DFT results

α-InI3O9 by DFT-PBE => volume 17 Å^3/atom; vs measured: volume = 15.97 Å³/atom (293 K, diffraction)
orthorhombic AgIn in Imma by DFT-PBEsol (remark: doubtful) => unit-cell parameter c 11.05 angstrom
vanadium(IV) oxide (VO2), sheet by DFT-PBE => E_vac − E_F 7.6 eV
Ti6CN5 in P2/m, +2.4% biaxial strain in the (001) plane by DFT-PBE => electronic DOS in a window of about ±0.4 eV centered on the Fermi energy 0.391 states/eV per atom
cubic HfZn2 in Fd-3m, at the lattice parameters of HfCo2 by DFT-PBEsol => average nearest-neighbor distance ⟨d_NN⟩ 2.531 angstrom, mean bond length between the Zn site and its 6 nearest neighbours 2.394 angstrom
cubic ordered Mg0.75Zn0.25Te in P-43m by PET-OMat-S (machine-learned potential) => enthalpy of formation -0.8 eV per atom
orthorhombic Pt3PdSi2 in Amm2, under biaxial strain of +2% in the (010) plane by DFT-r2SCAN => computed E_gap 0.0 eV
Co2HfSi2 in I4/mmm, +0.8% uniaxial strain along [001] by DFT-PBEsol => unit-cell parameter a 3.681 angstrom, unit-cell parameter c 9.598 angstrom, mass density 9.005 g/cm^3, average nearest-neighbor distance ⟨d_NN⟩ 2.344 angstrom, shortest center-to-vertex distance in the Si coordination polyhedron 2.217 angstrom, distance from Si to its farthest first-shell neighbor 2.325 angstrom
Pt2SSe3, sheet by DFT-PBE => computed min. direct gap 1.526 eV
hexagonal SrZn5 in P6/mmm by DFT-PBEsol => electronic DOS in a window of about ±0.2 eV centered on the Fermi energy 0.374 states/eV per atom
hexagonal trisodium arsenide (Na3As) in P63/mmc, at the lattice parameters of Na3Sb by MACE-MPA-0 (machine-learned potential) => min. optical phonon freq. at Γ (imag. as negative) 53.94 cm^-1
MoSSe, sheet, +3% in-plane biaxial strain by HSE06@PBE (remark: doubtful) => valence band maximum below the vacuum level 5.3 eV
rhombohedral ordered In0.5Al1.5O3 in R3 by DFT-PBE (remark: doubtful: it includes the strain energy of another functional's geometry) => enthalpy of formation -2.7 eV per atom
FeCoPdNi in Pmmm by MACE-MPA-0 (machine-learned potential) (remark: without LO-TO splitting) => highest Γ-point phonon frequency 235 cm^-1
PbSrNF in R3m by SevenNet-0 (machine-learned potential) (remark: doubtful: it relaxed to a cell whose proportions differ from the given one's by over 8%; without LO-TO splitting) => highest Γ-point phonon frequency 461 cm^-1
orthorhombic HfWTi2O8 in Cmm2 by PET-OMat-S (machine-learned potential) => min. optical phonon freq. at Γ (imag. as negative) -240.3 cm^-1
orthorhombic Ti4V3MoN4 in Pmm2, under biaxial strain of -3% in the (010) plane by PET-MAD-S 1.6 (machine-learned potential) => strain-induced change in total energy 32.73 meV atom⁻¹, average of the two in-plane principal stresses (tension taken as positive) -16.12 GPa
rock-salt sodium fluoride by DFT-PBE => computed E_gap 6.1 eV; vs measured: band gap = 11.6 eV (NaCl structure)
BiSbTe3, sheet by HSE06@PBE => computed E_gap 0.7 eV
NbV3C4 in Pm-3m by rev-vdW-DF2 => volume 10 Å^3/atom
tetragonal Sr2RuO2S2 in I4/mmm by MACE-MPA-0 (machine-learned potential) => enthalpy of formation -1.7 eV per atom
tetragonal Sc2V2IrCu in P4/mmm by DFT-PBE (remark: doubtful: it includes the strain energy of another functional's geometry) => enthalpy of formation -0.2 eV per atom
rhombohedral aluminum trihydride (AlH3) in R-3c, under uniaxial strain of +2% in the [0001] direction by DFT (LDA) => computed E_gap 1.9 eV; vs measured: unstrained AlH3 (R-3c): optical gap = 3.72 eV (powder, UV-vis diffuse reflectance absorption edge)
rhombohedral ordered Mg0.5Zn0.5O in R-3m, -2.4% [1-100] uniaxial strain, lateral dimensions fixed by DFT-PBEsol (remark: without LO-TO splitting) => highest Γ-point phonon frequency 553 cm^-1